Simulation summary

Compound	Symmetry	System	Method	Result	observed
Ag2SnTe2Se	Cmc2_1, no. 36	start: HSE06	GW (G0W0@HSE06)	calculated band gap 0.7 eV	-
Ba2Ag2Se3	R-3m	-	an optimally tuned hybrid (PBE-based)	tuned share of exact exchange at short range 39.8 %; spread of the Wannier function that it's tuned on 2.93 Å²	-
CdZnSeS	R3m, no. 160	-	r2SCAN	formation energy -0.8 eV per atom	-
L10 NiCu	P4/mmm	(101) surface, slab: large	RPBE	adsorption energy of H2O by RPBE -0.10 eV; adsorption energy of NH3 by RPBE -0.47 eV; adsorption energy of H2O less that of NH3 by RPBE 0.372 eV	-
Ni5Cu2Sb	I4/mmm	-	r2SCAN	net magnetic moment 0.0 μB per atom	-
B2 iron monosilicide	-	-	r2SCAN	bulk modulus 271 GPa	bulk modulus 225 GPa (powder, experimental equation of state to 67 GPa)
Cu2CdSnSeS3	Cm, no. 8	-	r2SCANh	formation energy -0.5 eV per atom	-
magnesium boron nitride (Mg3BN3)	P4/mmm, no. 123	substitutional carbon impurity at the nitrogen site	the study of a defect (r2SCAN, against HSE06's band edges, with one trapped carrier's self-interaction removed)	defect's formation energy in mid-gap, under the growth that favours it 0.52 eV; defect's formation energy in mid-gap on its cheapest site, under the growth that favours it 0.52 eV	-